Computed values

A15 Mo₃Os was studied in PBE, where its DOS within ~0.2 eV of EF equals 1.012 states/eV per atom.

Hf₃ZrCN₃ (Pm) (uniaxial [100] strain of +0.8%) was studied in PBEsol, where its DOS within ~0.2 eV of EF equals 0.266 states/eV per atom, its strain energy per atom equals 1.159 meV/atom and its applied uniaxial stress (σ > 0 for tension) equals 4.135 GPa.

LuTa₃O₉ (P2₁/m) (biaxially strained by -2.25% in the (100) plane) was studied in PBEsol (remark: doubtful), where its electron effective mass equals 1.62 m₀.

ordered Si₀.₁₂₅Ge₀.₈₇₅ (Cm) was studied in PBE, where its cell volume per atom equals 23.4 Å3/atom.

IrCuAl (Fmmm) was studied in MACE-MPA-0 (machine-learned potential), where its cell volume per atom equals 14.0 Å3/atom.

Within GFN1-xTB (tight binding), CuPt-ordered Ga₀.₅Al₀.₅As (R3m) (uniaxial [11̄00] strain of +3%) is found to have a lowest optical phonon frequency at Γ (imaginary shown as negative) of 42.27 cm⁻¹.

chalcopyrite MgSiN₂ was studied in PBEsol, where its G_VRH equals 96.58 GPa, its Hill-averaged Young's modulus equals 245.8 GPa, its elastic tensor component C11 equals 312.2 GPa, its elastic tensor component C12 equals 97.94 GPa and its elastic tensor component C13 equals 156.9 GPa. Measurements on MgSiN2 (Pna21) find a shear modulus of 113 GPa (powder) and a Young's modulus of 281 GPa (ceramic).

Within rev-vdW-DF2, GeSiCSn (Pmm2) is found to have a DOS within ~0.2 eV of EF of 0.307 states/eV per atom and a ⟨vF⟩ of 7.780 10⁵ m/s.

Zr₂PtCu (P4/mmm) was studied in RPBE, where its cell volume per atom equals 18.5 Å3/atom.

Within MACE-MPA-0 (machine-learned potential), Ca₂LaIrO₆ (R3̄) is found to have an incompressibility of 119 GPa.

MgCoGeO4 (Imma) (-0.5% biaxial strain in the (010) plane) was studied in LDA, where its magnetic moment equals 0.00 μ_B/atom.

ordered Ge₀.₅Si₀.₅O₂ (Cmmm) (biaxially strained by -0.8% in the (001) plane) was studied in r2SCAN, where its calculated bandgap equals 4.00 eV.

Within revTPSS, MoAg (Cmmm) ([100] axis strained by +3%, remaining dimensions unchanged) is found to have a DOS within ~0.2 eV of EF of 0.717 states/eV per atom and a ⟨vF⟩ of 5.477 10⁵ m/s.

Within HSE06@PBE, PbSnS2 (Cm) (remark: doubtful: the gap is so narrow that the bands may be crossed or inverted) is found to have a calculated bandgap of 0.06 eV. As measured, PbSnS2 (Pnma) has an optical gap of 1.05 eV.

Within PBEsol, a two-dimensional (2D) nanosheet of Bi₂Sb₄Se₃Te₆ (in-plane strain: +2%, biaxial) is found to have a valence band maximum below the vacuum level of 5.28 eV.

Within PET-MAD-S 1.6 (machine-learned potential), ordered Hf₀.₈Zr₀.₂N (I4/mmm) (biaxially strained by -1% in the (001) plane) is found to have a strain energy per atom of 4.290 meV/atom and a mean in-plane stress σ∥ (positive = tensile) of -6.010 GPa.

HfZrO4 (Cmmm) was studied in PBE0@PBE, where its calculated smallest valence-to-conduction band gap at the same k-point equals 6.403 eV.

ScBa₂NbO₆ (P4/mmm) (biaxially strained by +3% in the (001) plane) was studied in LDA, where its calculated bandgap equals 0.45 eV.

W₂O₃S₃ (Cmmm) was studied in PBEsol, where its cell volume per atom equals 18.7 Å3/atom.

LiSrNb2O6 (Cmmm) was studied in r2SCAN, where its theoretical density equals 5.028 g/cm³, its ⟨dNN⟩ equals 2.115 Å, its unit-cell edge length a equals 7.835 Å, its length of lattice vector b equals 7.900 Å, its cell parameter along the c axis equals 4.016 Å and its mean Li-site bond distance (CN = 12) equals 2.819 Å.

Within MACE-MPA-0+D3(BJ) (machine-learned potential), Li2ZrTeO6 (R3) is found to have a cell volume per atom of 11.0 Å3/atom. When Li2ZrTeO6 (R3) is measured, the volume is 10.69 Å³/atom (diffraction).

Within PBEsol, MnFeAs (P-62m) is found to have a formation energy from the elements of -0.23 eV/atom.

ordered SbTe₀.₅Se₀.₅ (P3m1) (biaxially strained by -1% in the (0001) plane) was studied in PBE+D3(BJ), where its lattice strain perpendicular to the (0001) planes equals 1.137 %.

Within PET-OMat-S (machine-learned potential), ZnRuP2 (R3m) is found to have a lowest optical phonon frequency at Γ (imaginary shown as negative) of 52.19 cm⁻¹.

Na₂VNO₆ (R32) was studied in PBEsol, where its formation energy from the elements equals -1.44 eV/atom.

Within PBEsol, TiIrSi₄ (Amm2) is found to have a cell volume per atom of 13.6 Å3/atom.

NaLi₂VO₃ (P4₂/mnm) was studied in r2SCAN, where its magnetic moment equals 0.02 μ_B/atom.

rock-salt AgBr (Fm-3m) (+1% biaxial strain in the (111) plane, other dimensions held) was studied in r2SCAN (remark: doubtful), where its hole effective mass (harmonic mean over directions) equals 0.591 m₀. Experiment gives unstrained AgBr (Fm-3m) a hole mass of 1.1 m_e (polaron mass, cyclotron resonance).

Within PBE, W₂MoGe₃Si₃ (Cm) (remark: doubtful: it includes the strain energy of another functional's geometry) is found to have a formation energy from the elements of -0.16 eV/atom.

MgCoBO₄ (Ccc2) was studied in PBE+U, where its cell volume per atom equals 11.7 Å3/atom.

Within MACE-MPA-0 (machine-learned potential), IrCo₂Ni (Pmmm) (+1.2% shear deformation between [010] and [001]) (remark: not the ground state) is found to have a strain energy per atom of 0.849 meV/atom and a shear stress component of 1.885 GPa.

Within PBE+D3(BJ), ordered ZrS₁.₂₅Te₀.₇₅ (Pm) is found to have a formation energy from the elements of -1.36 eV/atom.